compound; symmetry; system; theory; result; experimental value
B2 nickel monoaluminide; -; external pressure of 12 GPa; EAM (force field); volume 10.6 Å³/atom; NiAl (Pm-3m) at ambient pressure: volume = 11.96 Å³/atom (diffraction)
NbSeTe; No. 156; -3.6% equibiaxial strain in (0001); PBE+D3(BJ); volume 22.0 Å³/atom; -
TaNbW₂As₈; No. 8; biaxially strained by -3% in the (100) plane, cell otherwise fixed; r2SCAN; "mean distance to the nearest neighbour 2.514 Å; shortest distance from As to its first shell of neighbours 2.374 Å; longest distance from As to its first shell of neighbours 2.935 Å"; -
In₅PAs₄; No. 82; biaxially strained by +2% in the (001) plane, cell otherwise fixed; PBEsol; lowest optical phonon at the zone centre (negative if imaginary) 60.08 cm⁻¹; -